Calculated properties

We ran PBE on ordered Sn0.5Ge0.5 (F-43m, #216) and found that its mean atomic volume is 30.0 Å^3/atom. We ran PBE on the (010) face of BaNCSCl (P21/m, #11) (6.9 Å thick) and found that its calculated band gap is 3.85 eV. We ran r2SCAN on the (010) face of ZrPtSi2 (Pmc21, #26) (6.9 Å thick) (remark: doubtful: it includes the strain energy of another functional's geometry) and found that its surface energy is 2.42 J m⁻². When NaLiAg8Cl10 (P-1, #2) is calculated with PBE+D4, the mean atomic volume is 21.0 Å^3/atom. When ScInAl2O6 (R3, #146) is calculated with mBJ, the calculated band gap is 5.38 eV. When Ta3Nb3C2N4 (Pm) is calculated with SCAN, the DOS within ~0.4 eV of E_F is 0.225 states/eV per atom. When Bi4SeS3I4 (Pm, #6) is calculated with HSE06+D3(BJ) (remark: doubtful: it includes the strain energy of another functional's geometry), the energy of mixing ΔE_mix (reference states: BiSI and BiSeI, both in space group Pnma) is 1.887 meV per atom. When CdZnAsI (R3m, #160) is calculated with PBEsol (remark: without LO-TO splitting), the highest optical phonon frequency at Γ is 254 cm-1. We ran LDA on Mg2Cd2CaZnO6 (Cm, #8) (remark: doubtful) and found that its hole effective mass (harmonic mean over directions) is 2.495 m0. When ScGa2AlO6 (Cm) is calculated with LDA, the mean atomic volume is 10.4 Å^3/atom. When a nanosheet of HfZr2SnS8 (Cm, #8) (2L) is calculated with r2SCAN+D3(BJ) (remark: doubtful: differences from other cells or methods may come from unequal k-meshes, smearings or other settings), the effective mass of electrons is 0.39 m0. We ran PBE on the (11-20) surface of CuPt-ordered InGaSb2 (R3m) (11.4 Å film) and found that its EA is 4.07 eV. We ran HSEsol on CrN (I4/mmm, #139) and found that its largest local spin magnetic moment μ_spin is 2.383 Bohr magnetons. When CrN (orthorhombic antiferromagnetic, Pnma) is measured, the ordered moment is 2.36 μB (for Cr, neutron diffraction). We ran PBE on Ba substituting for Sr in SrYCoO4 (I4mm) (1 in 5) and found that its DOS within ~0.4 eV of E_F is 0.286 states/eV per atom. We ran PBEsol on the (11-20) face of MoRu (P-6m2, #187) (6.8 Å thick) and found that its electron work function is 4.23 eV. We ran PBEsol on the (001) face of ZrB12 (Fm-3m, #225) (11.1 Å thick) and found that its electron work function is 5.31 eV. When a (110) slab of InP (approximately 8 Å thick, with As on the outermost P sites) is calculated with PBE, the EA is 3.81 eV. When W3VS8 (Pmm2, #25) is calculated with PBE+D3(BJ), the mean atomic volume is 17.1 Å^3/atom. When As substituting for Se (site 2 of 3) in Ga4TeSe3 (P3m1) (8.33% As) is calculated with LDA (remark: doubtful), the M_tot per cell is 0.000 Bohr magnetons and the largest local spin magnetic moment μ_spin is 0.000 Bohr magnetons. When a substitutional Mg impurity at the Y site (Mg_{Y}) in YAlN2 (R-3m, #166) (1 in every 7 substituted) is calculated with PET-OMat-S+D3(BJ) (machine-learned potential), the substitutional energy is 1.87 eV. We ran PBE on the (110) face of C (Fd-3m, #227) (hydrogen-terminated film, 3.8 Å thick) and found that its EA is 1.10 eV. When W6C5 (C2/m, #12) is calculated with PET-OMat-S (machine-learned potential), the mean atomic volume is 11.0 Å^3/atom. When neutral antisite Zn on the S sublattice (Zn_{S}) (site 5 of 6) in HgZn7S6Se2 (Cm, #8) (vs. pure elements, 32 atoms/cell) is calculated with PBE, the E_f is 4.16 eV. We ran r2SCAN on a nanosheet of HfTe2 (P-3m1, #164) (1L) and found that its DOS within ~0.2 eV of E_F is 0.230 states/eV per atom.